Compound  Space group  Case  Theory  Remark  Result  lab value
CrAu5  Cmmm  iron at the chromium position, 1 in 4  DFT (LDA)  doubtful  spin polarization near EF 27.65 %  -
Sn3Ge4Si5  P1  neutral vacant germanium site (site 1 of 4), 24-atom cell, from the pure elements  DFT-r2SCAN  -  defect formation enthalpy ΔHf 1.7 eV  -
Sr2NbN3  C2/c  -  PET-MAD-S 1.6 (machine-learned potential)  -  formation energy per atom -1.3 eV/atom  -
RbTlS  P3m1  nitrogen at the sulfur position, 1 in 9  DFT-r2SCAN  -  a-axis lattice constant 4.297 Å; c 6.326 Å; average distance from the dopant site to its 6 nearest neighbors 2.775 Å; volumetric strain based on volume per atom -2.677 %  -
MnCO3 (manganese carbonate)  P2/c  neutral vacant manganese site, 40-atom cell  DFT-HSE06  not the ground state  calculated width of the largest electronic gap close to EF 3.269 eV; calculated energy gap between occupied and unoccupied states 0.673 eV; total spin moment ms of the cell 33 Bohr magnetons; highest spin moment of any atom 4.484 Bohr magnetons  -
Fr3LuF6  I4/m  neutral vacant francium site (6-fold site), 30-atom cell  DFT-PBEsol  -  total spin moment ms of the cell 1 Bohr magnetons; highest spin moment of any atom 0.132 Bohr magnetons  -
CaTiIr2Ge  I-4m2  neutral vacant iridium site, 25-atom cell, from the pure elements  DFT-PBEsol  -  defect formation enthalpy ΔHf 2.2 eV  -
Pd7Al3  C2/m  (110) surface, 7.7 Å film  DFT-HSE06  -  calculated bandgap energy 0.0 eV  -
half-Heusler TiNiGe  F-43m  -  DFT-HSE06  -  calculated bandgap energy 0.9 eV  -
CaCoMnGe2  I-4m2  (100) surface, 3.9 Å film  DFT-r2SCAN  -  density of states N(E) averaged over approximately EF ± 0.2 eV 0.534 states/eV per atom; spin polarization near EF -6.69 %; highest spin moment of any atom 3.704 Bohr magnetons  -
MgCu2TiS4  I-4  -  AM05  -  atomic volume 19 Å³ per atom  -
PdAu4In  -  thin film exposing the (100) face, about 9 Å thick (on the ordered crystal's own axes), with Ag for the outermost Au  MGGAC  -  work function 4.3 eV  -
Y2ScRh3  Cmmm  (010) surface, 14.1 Å film  DFT-r2SCAN  doubtful  density of states N(E) averaged over approximately EF ± 0.2 eV 0.563 states/eV per atom  -
Ba2CaB2S6  C2/m  selenium at the sulfur position (site 1 of 2), 1 in 18  M11  -  calculated width of the largest electronic gap close to EF 7.595 eV; calculated energy gap between occupied and unoccupied states 7.595 eV  -
Hf3SnSe8  P2/m  isolated sheet, 1 layer  HISS  -  calculated Eg^dir 1.390 eV  -
YAlCO  P6_3mc  -  GW (G0W0@r2SCAN)  -  calculated width of the largest electronic gap close to EF 2.363 eV; calculated energy gap between occupied and unoccupied states 2.363 eV  -
Ca2Ir2InSn3  Cm  (010) surface, 6.5 Å film  DFT-r2SCAN  -  mean NN distance 2.745 Å; geometric slab thickness excluding atomic radii 4.801 Å; minimum atomic pair distance r_min 2.636 Å  -
In3AlP3As  Pmm2  neutral P-on-Al antisite, 32-atom cell, from the pure elements  r2SCAN+D4  -  defect formation enthalpy ΔHf 3.2 eV  -
Ge5Te6  C2/m  antimony at the germanium position (site 1 of 3), 1 in 15  DFT-PBEsol  -  substitution energy E_sub -0.1 eV  -
Y5CuGa4  P4/mmm  (101) surface, 3.4 Å film  r2SCAN+SOC  doubtful: it includes the strain energy of another functional's geometry  specific surface energy 1.3 J/m^2  -
Sc3PdAl3Si2  P-62m  (10-10) surface, 22.8 Å film  DFT-r2SCAN  -  mean NN distance 2.625 Å; geometric slab thickness excluding atomic radii 21.73 Å; minimum atomic pair distance r_min 2.529 Å  -
In5Ga2As7  R3m  germanium at the gallium position (site 1 of 2), 25% Ge  DFT-HSE06  doubtful: the moment doesn't fit the electron count, so bands are partly filled on this k-mesh  calculated energy gap between occupied and unoccupied states 0.000 eV; total spin moment ms of the cell 0.703 Bohr magnetons; highest spin moment of any atom 0.166 Bohr magnetons  -
AgIn2AsTe2  I-4m2  -  PET-OMAD-S (machine-learned potential)  -  Voigt–Reuss–Hill shear modulus 17.42 GPa; Young's modulus (Voigt–Reuss–Hill average) 46.18 GPa; VRH Poisson's ratio 0.325; polycrystalline P-wave velocity 3.384 km s⁻¹; isotropic aggregate VS 1.722 km s⁻¹; Debye temperature from elastic constants 182.0 K  -
Pb4SnS4Se  Cm  (010) surface, 8.4 Å film  DFT-r2SCAN  -  specific surface energy 0.2 J/m^2  -
LaPtAs  P-6m2  (11-20) surface, 10.8 Å film  N12  -  density of states N(E) averaged over approximately EF ± 0.2 eV 0.429 states/eV per atom  -
BiSb3S2Se4  Pm  -  r2SCAN+D3(BJ)  -  Voigt–Reuss–Hill shear modulus 15.26 GPa; Young's modulus (Voigt–Reuss–Hill average) 37.99 GPa; Sb2SSe2–Bi2SSe2 mixing energy (R3m endmembers as reference) -0.832 meV per atom; VRH Poisson's ratio 0.245  -
SrAgCu2Sb2  P-3m1  (10-10) surface, 7.6 Å film  HISS  -  calculated bandgap energy 0.0 eV  -
SrCu2As2  P4/nmm  -  HSE12s  -  calculated bandgap energy 0.0 eV  SrCu2As2 (I4/mmm): band gap 0 eV (a metal, no gap)
In7GaAs6Sb2  Pm  -  DFT-HSE06  -  calculated width of the largest electronic gap close to EF 0.206 eV; calculated energy gap between occupied and unoccupied states 0.206 eV  -
BaMnZnF6  P312  neutral vacant fluorine site, 27-atom cell, from the pure elements  DFT-HSE06  doubtful: it includes the strain energy of another functional's geometry  defect formation enthalpy ΔHf 5.7 eV  -
Ta5Nb3C2N2  P3m1  neutral vacant tantalum site (site 3 of 5), 48-atom cell  DFT-r2SCAN  -  average displacement of first-nearest-neighbor atoms away from the defect site 0.036 Å; maximum change in position of a host atom 0.075 Å  -
MnPt4Fe5  P4/m  -  N12  -  calculated bandgap energy 0.0 eV  -